First-principles data

| crystal | space group | case | theory | remark | result | experimental value |
|---|---|---|---|---|---|---|
| CuCd6 | No. 148 | keeping the Ag6Cu lattice | r2SCAN | - | mean distance to the closest neighbouring atom 2.766 Å; mean bond length between the Cd site and its 12 nearest neighbours 2.863 Å | - |
| Au2Ni3Ti | No. 65 | keeping the TiPd3Au2 lattice | HISS | - | mean density of states in a window of roughly ±0.2 eV centred on EF 0.347 states/eV per atom | - |
| Al3NiCo4 | No. 99 | +3.38% [001]/[100] shear strain | PBEsol | - | mean density of states in a window of roughly ±0.2 eV centred on EF 0.592 states/eV per atom; spin polarization P close to the Fermi level -26.31 %; maximum local spin moment 1.757 Bohr magnetons; elastic strain energy 5.509 meV atom⁻¹; shear stress 4.464 GPa | - |
| Cr2AlNaO8 | No. 12 | - | HSE06 | - | formation energy -1.9 eV per atom | - |
| Cs2H2SSe | No. 2 | - | PET-OMat-S (machine-learned potential) | - | V/N 34 Å³ per atom | - |
| magnesium boron nitride | No. 123 | - | r2SCAN | - | threshold energy for strong absorption (10 per micrometer) 3.821 eV; reflectivity R(λ = 589 nm) 13.75 %; refractive index at 589 nm 2.168; imaginary part of the refractive index at 589 nm 0.137; refractive index at 193 nm 2.312; imaginary part of the refractive index at 193 nm 0.756 | - |
| FeCo2Pt4Ni | P2/m | - | PBEsol | - | V/N 13 Å³ per atom | - |
| C5Cl3MnO5Sn | No. 14 | - | rVV10 | - | V/N 19 Å³ per atom | volume = 20.69 Å³/atom (diffraction) |
| TbCuC2 | Amm2 | - | MS-B86bl | - | mean density of states in a window of roughly ±0.2 eV centred on EF 1.107 states/eV per atom; average Fermi velocity 1.160 10⁵ m/s; spin polarization P close to the Fermi level -81.52 %; maximum local spin moment 5.773 Bohr magnetons | - |
| Zn5Se4Te | I4/mmm | - | PBEsol | - | theoretical band-gap energy 0.0 eV | - |
| PtNiF6 | No. 149 | - | r²SCAN-L | - | net magnetization 0.2 Bohr magnetons per atom | PtNiF6 (phase not stated): saturation moment per atom = 0.138 μB (4.2 K) |
| HfCa2S4 | No. 55 | - | PET-OMAD-S (machine-learned potential) | - | formation energy -1.9 eV per atom | - |
| Pb2ZnS2Se | Cmc21 | - | r2SCAN | - | lattice constant a 12.03 Å; length of lattice vector b 9.217 Å; c-axis length 6.255 Å; density 5.964 g cm⁻³; mean distance to the closest neighbouring atom 2.472 Å; shortest Pb nearest-neighbour distance 2.672 Å | - |
| ordered CuI0.75Cl0.25 | No. 215 | -1% (001) biaxial strain | r2SCAN | - | theoretical band-gap energy 1.4 eV | - |
| Bi2Sc2Tl2S | No. 139 | - | LDA | doubtful: it includes the strain energy of another functional's geometry | formation energy -0.7 eV per atom | - |
| AlAg2BO4 | No. 82 | - | vdW-DF2 | - | formation energy -2.0 eV per atom | - |
| K2PbCl4 | C2/m | -0.8% biaxial strain in the (001) plane | HSE06 | - | theoretical Eg^dir 4.553 eV; elastic strain energy 0.486 meV atom⁻¹; half-trace of the in-plane stress tensor (compression negative) -0.221 GPa | - |
| GeSe2 | I-42d | at 6 GPa | r²SCANh | - | theoretical band-gap energy 1.7 eV | GeSe2 (amorphous) at ambient pressure: optical gap = 2.2 eV (optical absorption) |
| Ge6H22N2O6P2 | No. 14 | - | MACE-MPA-0+D3(BJ) (machine-learned potential) | - | formation energy -0.6 eV per atom | - |
| In7P5As2 | No. 119 | +3% (100) biaxial strain | PET-OMAD-S (machine-learned potential) | - | elastic strain energy 16.89 meV atom⁻¹; half-trace of the in-plane stress tensor (compression negative) 3.345 GPa | - |
| LaMnSiN | P4/nmm | -3.6% uniaxial strain along [001], other dimensions held | PBEsol | - | mean density of states in a window of roughly ±0.2 eV centred on EF 0.400 states/eV per atom; spin polarization P close to the Fermi level 21.35 %; maximum local spin moment 1.366 Bohr magnetons; magnetocrystalline anisotropy energy (positive for an easy axis) 0.023 meV atom⁻¹; MAE per unit volume (positive for easy-axis anisotropy) 0.246 MJ/m³; orbital part of the moment on the most strongly magnetic element 0.026 Bohr magnetons | - |
| Cd3Cu3TeS3Se2 | Cm | - | r2SCAN | - | formation energy -0.4 eV per atom | - |
| La2CuP2O | C2/m | - | WC | - | mean density of states in a window of roughly ±0.4 eV centred on EF 0.145 states/eV per atom | - |
| ordered In0.4Ga0.6As0.6Sb0.4 | No. 160 | -0.75% [0001] uniaxial strain | optPBE-vdW | - | V/N 29 Å³ per atom | - |